Calculated properties

## CuNb₂Sb₃ (P4̄m2, tetragonal)
HSE12 results
calculated band gap: 0.00 eV

## KMnVF₆ (P312, trigonal), -3% biaxial strain in the (0001) plane
r²SCAN results
calculated band gap: 1.00 eV

## AlGaS₂Se (Cmc2₁, orthorhombic)
HSE06+D3(BJ) results
calculated band gap: 3.16 eV

## AlB2N2P (P3m1), at 2 GPa
HSE results
calculated band gap: 0.97 eV

## Rb2HfCl4Br2 (C2/m)
GGA-PBEsol results
calculated band gap: 3.56 eV

## Pb2MgSeTe2 (I4/mmm), on the lattice of Pb2CdSeTe2
HISS results
calculated band gap: 1.38 eV

## MgNi₂Te₃ (P6₃22, hexagonal), +1.6% biaxial strain in the (0001) plane
HISS results
calculated band gap: 0.00 eV

## Mo2VReTe8 (Imm2), -2% biaxial strain in the (010) plane
rev-vdW-DF2 results
calculated band gap: 0.59 eV

## CuZr (Pm3̄m, cubic), +4.5% uniaxial strain along [111]
r²SCAN results
calculated band gap: 0.00 eV

## Ta2Se3 (P21/m), +1.5% biaxial strain in the (100) plane
HISS results
calculated band gap: 0.00 eV

## Ga₄Al₂As₃Sb₃ (P3m1, trigonal), -3% biaxial strain in the (0001) plane
LAK results
calculated band gap: 0.40 eV

## SnAsS₃ (R3̄, rhombohedral)
HSE results
calculated band gap: 1.51 eV

## ordered In₀.₅Ga₀.₅Se (P3m1, trigonal)
HSEsol results
calculated band gap: 1.22 eV

## GaAl2As3 (P3m1)
GGA-PBEsol results
calculated band gap: 1.05 eV

## CaZnOTe (P6₃mc, hexagonal), on the lattice of SrZnOTe
evGW0@PBEsol results
calculated band gap: 2.78 eV

## RhCo2Ir2Al5 (P4/mmm), on the lattice of RhCo2Ni2Al5
HSE results
calculated band gap: 0.00 eV

## AgAlSiTe₄ (I4̄, tetragonal), +0.8% uniaxial strain along [001]
r²SCAN results
calculated band gap: 1.49 eV

## W₅Al₂CN₂ (R3̄m, rhombohedral)
rMS-RPBEl results
calculated band gap: 0.00 eV

## Fe₃Sn (P6₃/mmc, hexagonal), +1% uniaxial strain along [1-100]
GGA-PBEsol results
calculated band gap: 0.00 eV

## LiSeO4 (P-1)
HSE results
calculated band gap: 5.13 eV

## Ba₃Mg₂Cu₂As₄ (P3̄m1, trigonal)
vdW-DF-C09 results
calculated band gap: 0.30 eV

## AgLi₂IrH₆ (P3̄m1, trigonal)
vdW-DF2 results
calculated band gap: 2.45 eV

## Pd₃Co₂In₂ (C2/m, monoclinic)
PBEsol+DMFT results
calculated band gap: 0.00 eV

## Al₂Se₃ (Imm2, orthorhombic)
HSE results
calculated band gap: 2.51 eV
lab value: Al2Se3 (α): band gap 3.1 eV

## C₂₀H₁₇ClN₂O₄ (P1, triclinic)
GW (G₀W₀@r2SCAN) results
calculated band gap: 5.62 eV

## Cs₂HgSe₂ (C2/m, monoclinic)
WC results
calculated band gap: 1.65 eV
lab value: Cs2HgSe2 (Pbam): optical gap 3.0 eV (at an unstated temperature, by diffuse reflectance, on a powder)

## NbAlF₃ (Pm3̄m, cubic)
HSE results
calculated band gap: 0.00 eV

## Ni2In-type SrF₂
r2SCAN-L results
calculated band gap: 6.46 eV

## Mn₂Ni₄PtPd (Pmmm, orthorhombic), +0.75% biaxial strain in the (001) plane
HSE results
calculated band gap: 0.00 eV

## RbPbCl₃ (R3̄, rhombohedral), +1.6% biaxial strain in the (11-20) plane
ωB97X results
calculated band gap: 9.00 eV

## C8H6BrN (P-1)
HSE06+D3 results
calculated band gap: 4.51 eV

## La₅Zn₂Sn (I4/mcm, tetragonal)
HSE results
calculated band gap: 0.00 eV